DFT results

## anti-K2NiF4-type Ca<sub>4</sub>Bi<sub>2</sub>O
G₀W₀@r2SCAN, with spin-orbit coupling where it matters, at 300 K results
m*<sub>DOS</sub> (holes, G0W0): 0.39 m_0

## Nb<sub>2</sub>Fe<sub>3</sub>Co(10-10) (P6<sub>3</sub>/mmc, hexagonal)
DFT (r2SCAN) results
workfunction: 4.27 eV

## spinel CuRh<sub>2</sub>S<sub>4</sub>
PBEsol with the coupling to phonons results
Sommerfeld coefficient: 18.63 mJ/(mol K²)

## Heusler Co<sub>2</sub>FeGe
DFT (r2SCAN) results
total magnetic moment per atom: 1.50 μB per atom
observed: saturation moment per atom 1.525 μB (polycrystal, magnetometry)

## AgCuAl<sub>2</sub>Se<sub>4</sub>(101) (I-4, tetragonal)
DFT (r2SCAN) results
surface energy σ: 0.41 J/m²

## CuCd<sub>2</sub>AlS<sub>4</sub>(010) (Cm, monoclinic)
DFT (r2SCAN) results
IP: 5.12 eV

## SrHf<sub>3</sub>N<sub>4</sub> (P6<sub>3</sub>/mmc, hexagonal)
DFT (r2SCAN) results
bulk modulus K: 213 GPa

## YSn<sub>2</sub> (Cmcm, orthorhombic), spin-orbit: if heavy
the bands' velocities (r2SCAN, with PBEsol's spin-orbit correction) results
plasma frequency ω<sub>p</sub> (r²SCAN, with any spin-orbit correction): 4.90 eV